Computed values

orthorhombic K4Nb6O17 in Pna21, on the r2SCAN structure
functional: G₀W₀@r²SCAN, plus r²SCAN's shift by spin-orbit coupling
computed band gap: 4.7 eV
experimental value: band gap 3.3 eV (layered photocatalyst)

alpha-Ti
functional: B3LYP
modulus of elasticity in shear (isotropic): 70.5 GPa
polycrystalline Young's modulus E: 177 GPa
effective isotropic Poisson ratio: 0.257
c11: 217 GPa
c12: 70.0 GPa
c13: 77.5 GPa
experimental value: shear modulus 45 GPa (298 K, annealed), Young's modulus 110 GPa (annealed), Poisson's ratio 0.318 (polycrystal, 293 K, resonant ultrasound spectroscopy), C11 162.4 GPa (hcp, single crystal, 298 K), C12 92 GPa (hcp), C13 68 GPa (hcp, 4 K)

YAlO3 in Pnma
functional: optB86b-vdW
enthalpy of formation: -3.6 eV per atom
experimental value: formation enthalpy -1813.4 kJ/mol, or -3.7589 eV/atom (perovskite, 298 K)

brownmillerite-type Co2O5Sr2 in Ima2
functional: AM05
total magnetic moment per atom: 0.0 μB per atom

Yb2Ti2O7 in Fd-3m
functional: HSE06+D3
computed lowest direct bandgap: 4.29 eV

zinc-blende InP in F-43m
functional: r²SCAN+rVV10
B0: 71 GPa
experimental value: bulk modulus 72.47 GPa

MnO3Si clinopyroxene
functional: SCAN
c33: 156 GPa
c44: 53.8 GPa
c66: 53.9 GPa

monoclinic Bi4CsTe6 in C2/m
functional: RPBE
remark: it relaxed far from the starting structure
enthalpy of formation: -0.4 eV per atom

α-Zr in P63/mmc
functional: GGA-PBEsol
atomic volume: 22 Å^3/atom
experimental value: volume 23.28 Å³/atom (diffraction)

corundum-type Mg4Nb2O9
functional: HSEsol
high-frequency dielectric constant: 3.66

cubic Cr3Si in Pm-3n
functional: r²SCAN
enthalpy of formation: -0.2 eV per atom
experimental value: formation enthalpy -138.1 kJ/mol, or -0.35776 eV/atom

pyrochlore O7Ti2Y2
functional: r²SCAN+D4
modulus of elasticity in shear (isotropic): 112 GPa
polycrystalline Young's modulus E: 285 GPa
effective isotropic Poisson ratio: 0.269
c11: 366 GPa
c12: 126 GPa
c13: 126 GPa
experimental value: C11 329.5 GPa (single crystal, resonant ultrasound spectroscopy)

B2 GaRh in Pm-3m
functional: revPBE
enthalpy of formation: -0.7 eV per atom
experimental value: formation enthalpy -146 kJ/mol (give or take 0.024, by direct synthesis calorimetry)

tetragonal AlGeNa in P4/nmm
functional: AM05
longitudinal elastic wave velocity: 4.59 km s⁻¹
vT: 2.65 km s⁻¹
T_Debye: 316 K

cubic FeO in Fm-3m
functional: r²SCAN+D3
site-resolved spin magnetic moment of Fe: 3.46 μ_B
experimental value: ordered moment 4.03 μB (for Fe, for the composition Fe₀.₉₉O, at 8 K, by neutron diffraction, on a powder)

rhombohedral Sb2Te3 in R-3m
functional: vdW-DF2
enthalpy of formation: -0.1 eV per atom
experimental value: formation enthalpy -56.5 kJ/mol, or -0.117 eV/atom (rhombohedral, 298 K)

antifluorite GeMg2 in Fm-3m
functional: GGA-PBEsol
enthalpy of formation: -0.3 eV per atom
experimental value: formation enthalpy -120 kJ/mol (most negative of the published measurements)

zinc-blende AsIn
functional: PET-OMAD, harmonic, on a structure that the potential relaxed and DFT didn't
remark: without LO-TO splitting
highest Γ-point phonon frequency: 209 cm^-1
experimental value: highest zone-centre phonon 218.7 cm⁻¹ (zinc blende, 300 K, micro-Raman backscattering)

monoclinic Cl2MoO in C2/m
functional: r²SCAN+rVV10
enthalpy of formation: -1.6 eV per atom
experimental value: formation enthalpy -126 kcal/mol (298 K)

H-form O10P4
functional: rev-vdW-DF2
lattice parameter a: 10.113 angstrom
c lattice constant: 13.562 angstrom
experimental value: a = 10.29, c = 13.35 Å

C15 Cr2Nb
functional: DFT-LDA
enthalpy of formation: 0.0 eV per atom
experimental value: formation enthalpy -8.701 kJ/mol (drop solution calorimetry)

β-FeSe in P4/nmm
functional: HSEsol
computed band gap: 1.6 eV

AlN in F-43m
functional: BLYP
atomic volume: 11 Å^3/atom
experimental value: AlN (P63mc): volume 10.43 Å³/atom (diffraction)

almandine (Al2Fe3O12Si3)
functional: HSE
atomic volume: 10 Å^3/atom
experimental value: volume 9.57 Å³/atom (293 K, diffraction)